Sc2Cd2O (P4/nmm); r2SCAN+rVV10; density: 5.92 g/cm³; energy above competing phases: 71 meV/atom; cohesive energy: 4.22 eV/atom; states at Fermi level: 0.33 per eV per atom
Se2S (C2); DFT (r2SCAN); density: 3.68 g/cm³; energy above competing phases: 36 meV/atom; cohesive energy: 2.63 eV/atom
Zr3Pd (Cmcm); DFT (r2SCAN); density: 7.45 g/cm³; energy above competing phases: 25 meV/atom; cohesive energy: 5.64 eV/atom; states at Fermi level: 1.04 per eV per atom
CdGe6Te7 (R3); DFT (r2SCAN); density: 6.06 g/cm³; energy above competing phases: 63 meV/atom; cohesive energy: 2.95 eV/atom
NiAs-type MgS; r2SCAN+rVV10; density: 2.67 g/cm³; energy above competing phases: 32 meV/atom; cohesive energy: 4.11 eV/atom; vs measured: MgS (Fm-3m): cohesive energy = 4.04 eV per atom (with the zero-point energy taken out); MgS (cubic, Fm-3m): density = 2.68 g/cm³ (298 K)
CaZn2In2 (I4/mmm); DFT (r2SCAN); density: 5.97 g/cm³; energy above competing phases: 43 meV/atom; cohesive energy: 2.31 eV/atom; states at Fermi level: 0.36 per eV per atom
K2LiTaSe2S2 (Fmm2); r2SCAN+rVV10; density: 3.92 g/cm³; energy above competing phases: 29 meV/atom; cohesive energy: 4.26 eV/atom
wurtzite MgTe (P63mc); r2SCAN+rVV10; density: 3.77 g/cm³; energy above competing phases: -493 meV/atom; cohesive energy: 3.19 eV/atom; vs measured: density = 3.85 g/cm³ (wurtzite); MgTe (phase not stated): cohesive energy = 571 kJ/mol (heats of formation)
SrSn2As2 (R-3m); DFT (r2SCAN); density: 5.62 g/cm³; energy above competing phases: -20 meV/atom; cohesive energy: 3.44 eV/atom; states at Fermi level: 0.01 per eV per atom
NaSi2As3 (Cc); DFT (r2SCAN); density: 3.62 g/cm³; energy above competing phases: 130 meV/atom; cohesive energy: 3.32 eV/atom
BaC2 (Cmce); DFT (r2SCAN); density: 3.86 g/cm³; energy above competing phases: 48 meV/atom; cohesive energy: 5.84 eV/atom; vs measured: BaC2 (tetragonal, I4/mmm): density = 3.895 g/cm³ (X-ray)
Ag6PbBr8 (Fm-3m); r2SCAN+rVV10; density: 6.49 g/cm³; energy above competing phases: 19 meV/atom; cohesive energy: 2.81 eV/atom
half-Heusler MnCoSb; DFT (r2SCAN); density: 7.84 g/cm³; cohesive energy: 3.64 eV/atom; states at Fermi level: 0.676 per eV per atom
ordered ReSe0.5S1.5 (P-1); vdW-DF-cx; density: 8.04 g/cm³; energy above competing phases: 3 meV/atom
LaRhSn (P-62m); DFT (r2SCAN); density: 8.66 g/cm³; energy above competing phases: -56 meV/atom; cohesive energy: 5.15 eV/atom; states at Fermi level: 0.83 per eV per atom
Ge2AsSe (R-3m); DFT (PBEsol); density: 6.20 g/cm³; energy above competing phases: 76 meV/atom; states at Fermi level: 0.54 per eV per atom
TaMo2Si6 (I4/mmm); DFT (r2SCAN); density: 7.28 g/cm³; energy above competing phases: 33 meV/atom; cohesive energy: 5.68 eV/atom; states at Fermi level: 0.18 per eV per atom
Zn3Sn2P4Te (I-4m2); r2SCAN+rVV10; density: 4.87 g/cm³; energy above competing phases: 12 meV/atom; cohesive energy: 3.17 eV/atom
TaGe2 (P6_222); DFT (r2SCAN); density: 11.26 g/cm³; energy above competing phases: 26 meV/atom; cohesive energy: 5.44 eV/atom; states at Fermi level: 0.39 per eV per atom; vs measured: density = 11.392 g/cm³ (CrSi2 type, X-ray density)
Ba2PtIn2BiAs2 (P3m1); r2SCAN+rVV10; density: 7.10 g/cm³; energy above competing phases: 147 meV/atom; cohesive energy: 3.84 eV/atom; states at Fermi level: 0.13 per eV per atom
LiBO2 (Pnma); DFT (r2SCAN); density: 2.16 g/cm³; energy above competing phases: 22 meV/atom; cohesive energy: 5.90 eV/atom; vs measured: LiBO2 (phase not stated): density = 2.18 g/cm³ (298 K, monoclinic)
PdAuH (R3m); DFT (r2SCAN); density: 13.91 g/cm³; cohesive energy: 3.34 eV/atom; states at Fermi level: 0.24 per eV per atom
Y5HfN6 (C2/m); DFT (r2SCAN); density: 6.99 g/cm³; energy above competing phases: -14 meV/atom; cohesive energy: 6.62 eV/atom; states at Fermi level: 0.12 per eV per atom
BiCuO2 (P2_1/m); DFT (r2SCAN); density: 7.83 g/cm³; cohesive energy: 3.93 eV/atom
ZnTi3N2 (P6_3/mmc); DFT (r2SCAN); density: 5.53 g/cm³; energy above competing phases: 43 meV/atom; cohesive energy: 5.58 eV/atom; states at Fermi level: 0.38 per eV per atom
Li5Ni4GaTi2O12 (C2); DFT (r2SCAN); density: 4.99 g/cm³; energy above competing phases: 34 meV/atom; cohesive energy: 5.19 eV/atom
Cu2ZnGe5P8 (C2); r2SCAN+rVV10; density: 4.36 g/cm³; energy above competing phases: 4 meV/atom; cohesive energy: 3.83 eV/atom
Cu3InS4 (I-42m); DFT (r2SCAN); density: 4.71 g/cm³; energy above competing phases: 3 meV/atom; cohesive energy: 3.71 eV/atom; states at Fermi level: 0.73 per eV per atom
CdTe2 (Pnnm); r2SCAN+rVV10; density: 6.40 g/cm³; energy above competing phases: 85 meV/atom; cohesive energy: 2.35 eV/atom
Au5Si3 (Cmmm); DFT (r2SCAN); density: 11.82 g/cm³; energy above competing phases: 71 meV/atom; cohesive energy: 3.81 eV/atom; states at Fermi level: 0.24 per eV per atom
ZnIn2As2Br2 (Pmn2_1); DFT (r2SCAN); density: 4.67 g/cm³; energy above competing phases: 96 meV/atom; cohesive energy: 2.67 eV/atom
B1 ScSb; DFT (r2SCAN); density: 5.44 g/cm³; energy above competing phases: -209 meV/atom; cohesive energy: 4.41 eV/atom; states at Fermi level: 0.14 per eV per atom; vs measured: cohesive energy = 774 kJ/mol (heats of formation)